Computed values

Crystal	Space group	Case	experimental value	Method	Remark	Result
In$_{4}$CdP$_{4}$S	R3m, No. 160	-	-	GW (G0W0 from PBE)	-	calculated widest DOS gap near the Fermi level E$_{F}$ 1.038 eV; calculated HOMO-LUMO energy gap ΔE$_{HL}$ 1.038 eV
high-pressure delta-V$_{2}$O$_{5}$	-	substitutional C on the O site (site 1 of 3), with 10% carbon	-	TASK	-	net spin magnetic moment per cell 2 μB; largest single-site spin moment (m$_{max}$) 0.756 μB
Ca2Pt4NiGe3	P-4m2	neutral Ca vacancy, 30-atom cell	-	OFR2	-	mean density of states in a window of roughly ±0.4 eV centred on E$_{F}$ 0.648 states/eV per atom
Al$_{2}$Pt$_{3}$CuRu	I4mm, No. 107	-	-	r2SCAN+SOC	-	mean density of states in a window of roughly ±0.4 eV centred on E$_{F}$ 0.663 states/eV per atom
Ni$_{4}$Pt$_{2}$FeMn	Pmm2, No. 25	neutral Ni vacancy defect (site 4 of 4), cell size N$_{atoms}$ = 32	-	rMS-RPBEl	-	mean density of states in a window of roughly ±0.4 eV centred on E$_{F}$ 0.617 states/eV per atom; degree of spin polarisation around E$_{F}$ -25.27 %; net spin magnetic moment per cell 40.95 μB; largest single-site spin moment (m$_{max}$) 3.757 μB
Bi2InS4I	C2/m	Cl substituting for S (next to 1 Bi and 2 In), 1 in 24	-	PBEsol	-	energy of substitution 0.06 eV
(100)-oriented Sc$_{3}$SiSe surface	P2$_{1}$/m, No. 11	14.9-Å-thick slab	-	r2SCAN	-	work function φ 3.03 eV
IrRuO$_{4}$	Cmmm, No. 65	neutral O self-interstitial, cell size N$_{atoms}$ = 24	-	r2SCAN	-	mean density of states in a window of roughly ±0.4 eV centred on E$_{F}$ 0.495 states/eV per atom
Sn$_{2}$HgPbSe$_{4}$	Cccm, No. 66	-	-	r2SCAN	-	V/N 26.9 Å^3/atom
(110)-oriented GaZn$_{4}$Au surface	P4/mmm, No. 123	9.7-Å-thick slab	-	mTASK	doubtful	mean density of states in a window of roughly ±0.2 eV centred on E$_{F}$ 0.240 states/eV per atom
(001)-oriented AuPd$_{3}$Fe surface	C2/c, No. 15	6.7-Å-thick slab	-	PBEsol	-	work function φ 5.16 eV
(110)-oriented Zn$_{2}$AuZr surface	F-43m, No. 216	9.1-Å-thick slab	-	HSE06	doubtful: it includes the strain energy of another functional's geometry	E$_{surf}$ 1.25 J/m^2
YCs$_{3}$F$_{6}$	P-1, No. 2	neutral F vacancy defect (site 3 of 3), cell size N$_{atoms}$ = 30	-	PBEsol	-	calculated widest DOS gap near the Fermi level E$_{F}$ 5.015 eV; calculated HOMO-LUMO energy gap ΔE$_{HL}$ 0.162 eV
Mg4ZrNb3N8	R-3m	neutral N interstitial, 32-atom cell	-	PBEsol	-	mean density of states in a window of roughly ±0.4 eV centred on E$_{F}$ 0.264 states/eV per atom
NiFe$_{2}$W	I-4m2, No. 119	-	-	PBEsol+DMFT	-	maximum dynamically screened moment of a d shell in the paramagnetic state 1.417 μB; max. instantaneous d moment 2.159 μB; QP mass enhancement 2.589
(11-20)-oriented InAgSe$_{2}$ surface	R3m, No. 160	6.5-Å-thick slab	bulk InAgSe2 (chalcopyrite, I-42d): band gap = 1.24 eV (300 K)	HSE03	-	calculated direct gap E$_{g}$,dir 1.368 eV
CdSrRb$_{2}$As$_{2}$	P-4m2, No. 115	neutral Rb vacancy defect, cell size N$_{atoms}$ = 24	-	MS1	-	net spin magnetic moment per cell 0.999 μB; largest single-site spin moment (m$_{max}$) 0.147 μB
Mg3Ga	Pm-3m	(111) surface, 5.0 Å film	-	r2SCAN+SOC	-	work function φ 3.99 eV
Cu$_{2}$ScO$_{4}$	C2/c, No. 15	substitutional Lu on the Sc site, 1/4 substitution	-	AM05+U	-	net spin magnetic moment per cell 4.037 μB
LiNbO3-type ZnGeO$_{3}$	R3c, No. 161	-	-	r2SCAN	-	cell parameter a 5.026 angstrom; lattice parameter c 13.07 angstrom; crystallographic density D$_{x}$ 6.483 g/cm³; average nearest-neighbor distance 1.897 angstrom; mean interatomic distance between zinc and its 3 nearest neighbouring atoms 1.977 angstrom
rock salt SnTe	-	substitutional Ti on the Sn site, 1/16 substitution	-	r2SCAN	-	energy of substitution -0.13 eV
(10-10)-oriented GaRu$_{3}$Ti$_{2}$ surface	P-3m1, No. 164	3.7-Å-thick slab	-	r2SCAN	-	work function φ 4.31 eV
FeB4	Pnnm	(010) surface, 10.5 Å film	bulk FeB4 (Pnnm): band gap = 0 eV (a metal, no gap)	LDA	-	calculated electronic band gap 0.00 eV
V$_{2}$HfCaO$_{8}$	I-4m2, No. 119	-	-	r2SCAN	-	V/N 12.5 Å^3/atom
AlInS2	Pmn21	-	-	TASK	-	m$_{h}$* (harmonic average over directions) 0.541 m₀
InAlS3	Cmc21	-	-	MACE-MPA-0+D3(BJ) (machine-learned potential)	-	bulk modulus B$_{0}$ 51 GPa
Ge3C2	Imm2	-	-	r2SCAN	-	ΔH$_{f}$ 0.46 eV atom⁻¹
(001)-oriented Ni$_{4}$NbP$_{2}$ surface	P4$_{2}$/mnm, No. 136	7.0-Å-thick slab	-	r2SCAN	-	average nearest-neighbor distance 2.253 angstrom; z$_{max}$ − z$_{min}$ of the slab's atomic positions 5.420 angstrom; shortest nearest-neighbor distance 2.173 angstrom
Ga3Al2N2As3	R3m	(11-20) surface, 7.3 Å film	-	HSE06	-	calculated electronic band gap 1.88 eV
LaY4	R-3m	-	-	r2SCAN	-	mean density of states in a window of roughly ±0.4 eV centred on E$_{F}$ 1.536 states/eV per atom
Mn4CrO8	C2/m	Zn substituting for Mn (site 2 of 3), 1 in 8	-	HSE06	not the ground state	mean density of states in a window of roughly ±0.4 eV centred on E$_{F}$ 0.001 states/eV per atom; net spin magnetic moment per cell 31 μB; largest single-site spin moment (m$_{max}$) 4.352 μB
Rh$_{2}$V	Fmmm, No. 69	-	-	PBEsol+DMFT	-	maximum dynamically screened moment of a d shell in the paramagnetic state 0.316 μB; max. instantaneous d moment 1.857 μB; QP mass enhancement 1.268